Computed values

Cu3Al5 in Amm2, No. 38 was studied in BEEF-vdW, where its theoretical band-gap energy equals 0.00 eV.
Within r2SCAN+rVV10, SnClI in C2/m, No. 12 is found to have an average volume per atom of 35.0 Å³/atom.
ordered CdS0.8Te0.2 in R3m, No. 160 was studied in r2SCAN meta-GGA, where its theoretical lowest direct band-gap energy E_dir equals 0.235 eV. Experimentally, CdS0.8Te0.2 (alloy, wurtzite, P63mc) has an optical gap of 2.0 eV (film, direct allowed transition, optical transmission).
T′-La2CuO4 in I4/mmm (+2% biaxial strain in the (110) plane) was studied in DFT (PBEsol) (remark: without LO-TO splitting), where its maximum zone-center phonon frequency (no LO-TO splitting) equals 471 cm^-1. Measurements on unstrained La2CuO4 (Cmce) find a highest zone-centre phonon of 684 cm⁻¹ (10 K, infrared reflectance with Kramers-Kronig analysis).